First-principles data

compound  space group  system  method  remark  result  observed
SnGeO4  P-421m  (001) surface, 6.1 Å film  RPBE+D3  -  calculated min. direct gap 1.516 eV  -
Bi2O3  P-421c  (001) surface, 8.3 Å film  DFT (PBEsol)  -  EA 4.52 eV  -
GaSeTeTl  Ama2  substitutional As impurity at the Se site (site 2 of 2), 1 in 8  r2SCAN meta-GGA  -  substitution energy E_sub 1.87 eV  -
Al4As2Ga2PSb3  Pm  -  PW91  doubtful: it includes the strain energy of another functional's geometry  Ga2Al4As3Sb3–Ga2Al4P3Sb3 mixing energy (Pm endmembers as reference) 2.063 meV atom⁻¹  -
Al4AsP2Sb  R3m  (11-20) surface plane, 4.1 Å film  HSE06 hybrid DFT  -  calculated Eg 2.63 eV  -
Al6N4AsP  Cm  -  MACE-MPA-0 (machine-learned potential)  -  longitudinal acoustic velocity (polycrystalline average) 8.419 km s⁻¹; S-wave velocity of the polycrystalline material 4.542 km s⁻¹; Debye temperature (elastic) 635.0 K  -
L12 MnNi3  -  (1 1 1) surface plane, 4.0 Å film  DFT (PBEsol)  -  magnetic moment per atom 1.41 μB per atom  -
β-GaS  P63/mmc  sheet, 2 layers  HSE06@PBE  -  EA 3.64 eV  -
D019 YAl3  P63/mmc  -  DFT (PBEsol)  -  E_form -0.46 eV per atom  formation enthalpy = -186 kJ/mol (give or take 0.019, at 298 K, by high-temperature Calvet calorimetry)
BaMg2Sb2  P-3m1  (10-11) surface plane, 14.9 Å film  DFT (PBE)  -  mean nearest-neighbour distance 2.971 angstrom; geometric slab thickness excluding atomic radii 14.35 angstrom; shortest interatomic contact 2.735 angstrom  -
greenockite (cadmium sulfide)  -  (10-10) surface plane, 3.6 Å film  DFT (PBE)  -  ionization energy 5.79 eV  CdS (P63mc): ionisation energy = 7.21 eV
MgZnO2  R-3m  -  SevenNet-l3i5 (machine-learned potential)  -  E_form -2.00 eV per atom  -
indium phosphide  -  substitutional Sb impurity at the P site, 1 in 16  DFT (PBE)  -  substitution energy E_sub 0.54 eV  -
M'-YTaO4  P2/c  N substituting for O (3-fold site), 6.25% N  DFT (PBE)  -  lattice parameter a 5.155 angstrom; b lattice parameter 5.559 angstrom; lattice constant c 5.343 angstrom; mean dopant–nearest-neighbour distance 1.950 angstrom; relative change in mean atomic volume 0.894 %  -
CGeSn2  R3m  -  MACE-MPA-0 (machine-learned potential)  -  E_form 0.58 eV per atom  -
CsCl-type BeCo  -  substitutional As impurity at the Be site, 1 in 16  DFT-LDA  -  mean density of states in a window of roughly ±0.4 eV centred on EF 0.973 states/eV per atom; DOS spin polarization near EF -13.83 %; largest atomic spin magnetic moment 0.194 μB  -
ZrNi  -  (001) film, about 8 Å thick  DFT (PBE)  -  WF 3.89 eV  -
L12 Fe3Ni  Pm-3m  -  DFT (PBEsol)  doubtful  magnetic moment per atom 1.88 μB per atom  -
anti-bixbyite beryllium phosphide  -  -  r2SCAN+D3(BJ)-ATM  -  E_form -0.30 eV per atom  -
Al6Co  I4/mmm  (1 0 0) surface plane, 7.0 Å film  DFT (PBEsol)  -  mean density of states in a window of roughly ±0.2 eV centred on EF 0.609 states/eV per atom  -
Ga2LiRu  Fm-3m  -  optB88-vdW  -  calculated Eg 0.00 eV  -
alpha-molybdenum disilicide  I4/mmm  (1 1 0) surface plane, 9.0 Å film  DFT-LDA  doubtful: it includes the strain energy of another functional's geometry  surface energy 2.50 J/m2  -
trititanium aluminide  P63/mmc  (0001) surface plane, 6.9 Å film  DFT (PBE)  doubtful: it includes the strain energy of another functional's geometry  surface energy 2.04 J/m2  -
Fe2Ni3Zn  Pmmm  neutral Fe antisite on the Ni site (next to 4 Fe, 4 Ni and 4 Zn), 36-atom cell, from the pure elements  MACE-MPA-0 (machine-learned potential)  -  ΔEf 0.44 eV  -
ordered Sc0.5In0.5N  P3m1  (11-20) surface plane, 3.6 Å film  r2SCAN+D3(BJ)-ATM  -  EA 2.79 eV  -
ordered Mg0.2Hg0.8Te  I-4m2  (1 0 0) surface plane, 4.6 Å film  PET-MAD-S 1.6 (machine-learned potential)  -  surface energy 0.19 J/m2  -
Mo2ReS8W  Imm2  substitutional N impurity at the S site (site 4 of 4), 6.25% N  optB88-vdW  doubtful  mean density of states in a window of roughly ±0.4 eV centred on EF 0.176 states/eV per atom  -
ordered VCl1.5Br1.5  -  sheet  DFT (PBE)  doubtful  WF 5.79 eV  -
Cr3Si-type Mo3Os  -  neutral Os vacancy defect, 32-atom cell  r2SCAN meta-GGA  -  mean outward NN displacement Δr around the defect -0.050 angstrom; displacement d_max of the most displaced host atom 0.050 angstrom  -
bismuth vanadate  P4/nbm  (1 0 0) surface plane, 11.2 Å film  DFT (PBEsol)  -  surface energy 0.24 J/m2  -
Al3PSb2  Cm  substitutional Sn impurity at the Al site (next to 2 P and 2 Sb), 1 in 15  HSE06 hybrid DFT  doubtful  total magnetization of the cell 1 μB  -
N3TaTiW  P3m1  substitutional O impurity at the N site (next to 3 Ta and 3 W), 1 in 12  r2SCAN meta-GGA  -  substitution energy E_sub -0.06 eV  -